{"compound": "CdMnZnTe₃", "space_group": "Imm2", "system": "(010)-oriented surface, slab thickness = 8.8 Å", "method": "PBEsol", "maximum local spin moment [μ_B]": 4.190}
{"compound": "C40 CrSi₂", "system": "(0001)-oriented surface, slab thickness = 10.6 Å", "method": "PBE", "remark": "doubtful", "E_surf [J m-2]": 1.90}
{"compound": "Si3Ge2Sn", "space_group": "Imm2", "system": "(010) surface, 8.1 Å film, hydrogen-capped", "method": "MS2", "electron affinity (EA) [eV]": 3.46}
{"compound": "Cd2SeTe", "space_group": "P3m1", "system": "(11-20) surface, 4.4 Å film", "method": "PBEsol", "electron affinity (EA) [eV]": 3.33}
{"compound": "GaAlS₃", "space_group": "C2/m", "system": "(001)-oriented surface, slab thickness = 13.5 Å", "method": "HSE06@PBE", "electron affinity (EA) [eV]": 4.56}
{"compound": "CdZnSn₂O₆", "space_group": "R3", "system": "neutral antisite zinc on the cadmium sublattice, periodic cell with 40 atoms", "method": "HSE06@PBE", "theoretical maximum bandgap in the neighbourhood of the Fermi energy [eV]": 2.896, "theoretical occupied-unoccupied gap [eV]": 2.896}
{"compound": "Sc", "space_group": "Fm-3m", "system": "substitutional hafnium, 1/27 substitution", "method": "PBE", "density of states N(E) averaged over approximately E_F ± 0.4 eV [states/eV per atom]": 1.844}
{"compound": "Li₂TaNbO₆", "space_group": "R3", "system": "sodium replacing lithium (site 1 of 2), 1/8 substitution", "method": "PET-OMat-S (machine-learned potential)", "substitution energy E_sub [eV]": 0.72}
{"compound": "HfWO₄", "space_group": "P2₁", "system": "(100)-oriented surface, slab thickness = 14.9 Å", "method": "PBE", "remark": "doubtful: the gap is so narrow that the bands may be crossed or inverted", "theoretical lowest direct bandgap [eV]": 0.340}
{"compound": "Cd₅S₃SeTe", "space_group": "R3m", "method": "PBEsol", "volume per atom [Å³ per atom]": 27.1}
{"compound": "CoNi₂Si₆", "space_group": "I4/mmm", "system": "(100)-oriented surface, slab thickness = 5.7 Å", "method": "PBE", "density of states N(E) averaged over approximately E_F ± 0.2 eV [states/eV per atom]": 0.522}
{"compound": "ordered W₀.₅Mo₀.₅Te₂", "space_group": "Pmn2₁", "method": "r²SCAN+D3(BJ)", "formation energy [eV per atom]": -0.20}
{"compound": "Bi₂Sb₂SeSTe₄", "system": "lead replacing antimony (site 2 of 2) in a sheet, 1/4 substitution", "method": "PBEsol+D3", "remark": "doubtful", "net magnetic moment of the simulation cell (spin only) [μ_B]": 0.091, "maximum local spin moment [μ_B]": 0.011}
{"compound": "Cs₂SnBrI₅", "space_group": "I4mm", "system": "antimony replacing tin, 1/4 substitution", "method": "PBE0", "remark": "doubtful", "net magnetic moment of the simulation cell (spin only) [μ_B]": 0.995}
{"compound": "beta-HgS", "space_group": "F-43m", "measured": "volume 25.05 Å³/atom (diffraction)", "method": "Stillinger-Weber (force field)", "volume per atom [Å³ per atom]": 25.1}
{"compound": "antiperovskite Y₃TlC", "space_group": "Pm-3m", "method": "optB88-vdW", "volume per atom [Å³ per atom]": 23.5}